Computed values

## Al2NP (P1)
GGA-PBEsol results
remark: doubtful: it relaxed to a cell whose proportions differ from the given one's by over 8%
volume: 15 Å³ per atom

## Sc3GeN2 (P63/mmc), O-for-N substitution, sublattice concentration 1/12
r²SCAN results
N(E) within ~0.4 eV of E_F: 0.219 states/eV per atom

## β-B2O3 (Cmc21)
GGA-PBEsol results
calculated band-gap energy: 8.4 eV
expt.: B2O3 (α, hexagonal, P3121): band gap 9.0 eV

## monoclinic LaTaO4, Cd-for-Ta substitution, sublattice concentration 1/4
GGA-PBEsol results
total spin moment per cell: 1 Bohr magnetons
largest single-site spin moment (m_max): 0.381 Bohr magnetons

## Y5AuTe4 (I4/m)
r²SCAN results
a-axis length: 9.719 Å
c lattice constant: 6.144 Å
ρ_calc: 6.591 g/cm³
mean nearest-neighbor separation: 2.959 Å
smallest interatomic separation: 2.833 Å

## SnSe (P21/m), 2D sheet, N = 4 layers
GGA-PBEsol results
remark: doubtful: the cells may differ in a second way, such as a distortion that only some of them made, so their differences needn't come from the stated change
calculated band-gap energy: 0.5 eV
expt.: SnSe (alpha phase monolayer, staggered black-phosphorus type, Pnma): band gap 2.12 eV (monolayer, film, 4.2 K, scanning tunneling spectroscopy)

## CoNi2, slab model of the (0001) surface, slab thickness ca. 12 Å, Miller indices {111} in the underlying cubic lattice, Fe substitution at the outermost Ni positions
PBEsol+SOC results
net spin moment: 1.6 μB per atom

## LaNb2Al4(100) (I4/mmm), t_film = 10.5 Å
HSE03 results
remark: doubtful: it includes the strain energy of another functional's geometry
E_surf: 1.6 J/m^2

## Mg4IrPdGe2 (P-6m2), neutral Pd vacancy, 32-atom cell, from the pure elements
HSE results
remark: doubtful: it includes the strain energy of another functional's geometry
formation energy: 3.1 eV

## IrF4(100) (Fdd2), t_film = 7.0 Å
HSE results
remark: doubtful: it includes the strain energy of another functional's geometry
E_surf: 0.7 J/m^2

## Ba3Sr3BiSb2Cl3 (Cm)
HSE results
calculated band-gap energy: 1.6 eV

## BaPdSnSi2 (I4mm), Ni-for-Pd substitution, sublattice concentration 1/5
r²SCAN results
N(E) within ~0.4 eV of E_F: 0.334 states/eV per atom

## Co3CuAl2(11-20) (P3m1), t_film = 5.2 Å
r²SCAN results
N(E) within ~0.2 eV of E_F: 0.615 states/eV per atom
DOS spin polarization near E_F: -31.69 %
largest single-site spin moment (m_max): 1.884 Bohr magnetons

## MgCdSe2 (P-4m2), Sb substituting for Se, 1 in 16
r²SCAN results
total spin moment per cell: 1 Bohr magnetons
largest single-site spin moment (m_max): 0.342 Bohr magnetons

## MoTe2 (P-6m2), 2D sheet, 1L nanosheet
HISS+SOC results
calculated band-gap energy: 1.2 eV
expt.: MoTe2 (P63/mmc): optical gap 1.1 eV (nanostructure, 1 layer, absorption spectrum)

## Ba2CuGa3Ge4 (P-4m2), La-for-Ba substitution, 10% La doping
GGA-PBEsol results
remark: doubtful
N(E) within ~0.4 eV of E_F: 0.290 states/eV per atom